Calculated properties

According to r2SCANh, T2-Al<sub>2</sub>MgC<sub>2</sub> has a magnetic moment per atom of 0.00 Bohr magnetons per atom. At the r2SCAN, of the electrons alone, at long wavelengths level, Zn<sub>2</sub>NF (Pna2<sub>1</sub>) shows a birefringence Δn of 0.053 and a RI of 1.839. At the HSE06 with spin-orbit coupling where it matters, at 300 K level, BiNaSe<sub>2</sub> (R-3m) shows a m*<sub>DOS</sub>,e (HSE06) of 0.29 m_e. At the r2SCAN+rVV10 level, the AlSb(1 0 0) surface (Cm) (remark: may be polar) shows a γ<sub>surf</sub> of 0.63 J m-2. At the DFT-HSE06 level, IrPTe (Pbca) shows a magnetic moment per atom of 0.00 Bohr magnetons per atom. According to r2SCAN, Reuss's bound at 300 K, Mg<sub>23</sub>La<sub>6</sub>Si (Fm-3m) has a r2SCAN-calculated K<sub>Reuss</sub> at 300 K of 37.5 GPa. According to DFT-HSE06, Pb2FeTaO6 (I4mm) has an average volume per atom of 13.5 Å3/atom. At the r2SCAN+D4 level, HfCu (P4/nmm) shows a plasma frequency maximized over polarization directions of 5.27 eV, a resistivity × mean free path (ρλ) of 11.4 10⁻¹⁶ Ω m², a ρλ along the best axis of 9.7 10⁻¹⁶ Ω m² and a ρλ along the worst axis of 17.5 10⁻¹⁶ Ω m². At the r2SCAN+rVV10 level, B3ON2F (Pnma) shows a bulk elastic modulus of 52 GPa. At the DFT (LDA) level, LiMg2SbP (Cmcm) shows a magnetic moment per atom of 0.00 Bohr magnetons per atom. According to Boltzmann equation in the hybrid HSE06, AlFeO<sub>3</sub> (R3c) (temperature: 300) has an average fractional linewidth Γ/ω at T = 300 K from the HSE06 phonon BTE of 1.33 % and a κ<sub>C</sub>/(κ<sub>P</sub> + κ<sub>C</sub>) at 300 K (phonon BTE, HSE06) of 2.76 %. At the DFT-r2SCAN level, YAcO3 (Pnma) shows a modulus of rigidity of 66 GPa and a modulus of elasticity in tension of 171 GPa. According to DFT-r2SCAN, CoSc<sub>2</sub> (I4/mcm) has an average volume per atom of 18.7 Å3/atom. When it is measured, the volume is 19.04 Å³/atom (diffraction). According to r2SCAN+rVV10, ZnBeSe2 (I-42d) has a ρ of 4.92 g/cm^3, an E<sub>compound</sub> − E<sub>competing</sub> phases of 8 meV per atom and a cohesive energy per atom of 3.61 eV per atom. At the HSEsol level, AuSi<sub>2</sub>As<sub>2</sub>P (Cmc2<sub>1</sub>) shows a heat of formation of -0.10 eV per atom. According to DFT-r2SCAN, Tb<sub>8</sub>P<sub>2</sub>S<sub>7</sub> (P-31m) (remark: 4f levels left out) has a computed VBM–CBM gap of 0.00 eV.